Computed values

PbAlHf₄ (space group No. 97)
functional: DFT (LDA)
cell volume per atom: 20.6 Å3/atom

KS8 (space group I-4m2)
functional: MS-B86bl
cell volume per atom: 36.2 Å3/atom

Ag₃NaRb₂Cs₂S₄ (space group No. 42)
functional: PET-OMat-S (machine-learned potential)
cell volume per atom: 28.3 Å3/atom

Ti3Mg2 (space group R-3m)
functional: vdW-DF-C09
cell volume per atom: 18.3 Å3/atom

Al₂InIr₃ (space group No. 123)
functional: optB88-vdW
cell volume per atom: 15.0 Å3/atom

MoP (space group No. 194)
functional: DFT (LDA)
cell volume per atom: 13.9 Å3/atom
experiment: MoP (P-6m2): volume = 14.35 Å³/atom (diffraction)

W₂Cr₃V (space group No. 38)
functional: DFT-HSE06
cell volume per atom: 13.0 Å3/atom

Ag2InAlTe2Se2 (space group P1)
functional: r2SCAN50
cell volume per atom: 28.7 Å3/atom

Si2CGe (space group Pmm2), -0.75% uniaxial strain along [010]
functional: vdW-DF
cell volume per atom: 16.6 Å3/atom

Ta4AlSi (space group I422)
functional: DFT-PBEsol
cell volume per atom: 16.3 Å3/atom

CdSnO3 (space group R3c)
functional: optB88-vdW
cell volume per atom: 12.8 Å3/atom

Ga₆LaSi (space group No. 123)
functional: DFT-r2SCAN
cell volume per atom: 19.7 Å3/atom

NiCo₃Si₈ (space group No. 221)
functional: r2SCAN+rVV10
cell volume per atom: 12.5 Å3/atom

HfBi₂SrO₆ (space group No. 146), under an applied pressure of 4 GPa
functional: mBEEF
cell volume per atom: 15.1 Å3/atom

SiSn (space group P63mc)
functional: DFT-PBEsol
cell volume per atom: 26.9 Å3/atom

PtSnS₂Se₂ (space group No. 164), biaxially strained by +2% in the (0001) plane
functional: r2SCAN+D3(BJ)
cell volume per atom: 22.7 Å3/atom

PdHf (space group No. 51)
functional: DFT-HSE06
cell volume per atom: 18.4 Å3/atom

kesterite SnZnCu₂Se₄ (space group No. 82), biaxially strained by +1% in the (001) plane
functional: PET-MAD-S 1.6 (machine-learned potential)
cell volume per atom: 23.4 Å3/atom
experiment: unstrained SnZnCu2Se4 (I-42m): volume = 22.93 Å³/atom (diffraction)

Co₆Ti₄ScLu (space group No. 139), under an applied pressure of 2.5 GPa
functional: DFT-r2SCAN
cell volume per atom: 14.1 Å3/atom

AlGaIn₃Sb₅ (space group No. 160)
functional: DFT-r2SCAN
cell volume per atom: 32.7 Å3/atom

AgNiPt₈ (space group No. 10)
functional: optPBE-vdW
cell volume per atom: 15.6 Å3/atom

BiAgSrBa (space group No. 216)
functional: DFT-PBEsol
cell volume per atom: 33.2 Å3/atom

Mg2C3 (space group C2/m), +2.4% uniaxial strain along [001]
functional: DFT (LDA)
cell volume per atom: 10.5 Å3/atom

L10 CuAu, -1.6% [001] uniaxial strain
functional: DFT-PBEsol
cell volume per atom: 14.2 Å3/atom
experiment: unstrained CuAu (P4/mmm): volume = 14.39 Å³/atom (diffraction)